Simulation summary

formula	symmetry	system	theory	result	measured
gamma-Y2Si2O7	P21/c, no. 14	-	MACE-MPA-0+D3(BJ) (machine-learned potential)	V/N 13 Å^3/atom	Y2Si2O7 (C2/m): volume = 12.91 Å³/atom (100 K, diffraction)
InGa3PBi2Sb	Cm, no. 8	-	PET-OMAD-S (machine-learned potential)	bulk elastic modulus 47 GPa	-
Ga2Al2AsSb3	R3m, no. 160	Cd-on-Al substitution (Cd_Al) (site 1 of 2), substitution level 1/8	SevenNet-0 (machine-learned potential)	energy of substitution 0.2 eV	-
fcc Au	-	(111) facet, 14.2 Å thin film	PBEsol+D3(BJ)	work function φ 5.3 eV	work function = 5.5 eV ((111) face, two-photon photoemission)
GeSi2N4	R3m	-	r2SCAN+rVV10	V/N 9 Å^3/atom	-
B1 ScN	-	(001) facet, 9.0 Å thin film	PBE	mean nearest-neighbour (NN) spacing 2.194 angstrom; slab thickness between the outermost nuclei 6.677 angstrom; shortest interatomic contact 2.183 angstrom	-
4H-SnSe2	-	isolated sheet, 2L	HSE06@PBE	calculated minimum direct band gap 1.506 eV	bulk SnSe2 (CdI2 type, P-3m1): smallest direct gap = 1.62 eV (single crystal, 300 K, forbidden direct transitions, optical absorption edge)
beta-NaS	-	(11-20) facet, 11.2 Å thin film	PET-MAD-S 1.6 (machine-learned potential)	E_surf 0.5 J/m^2	-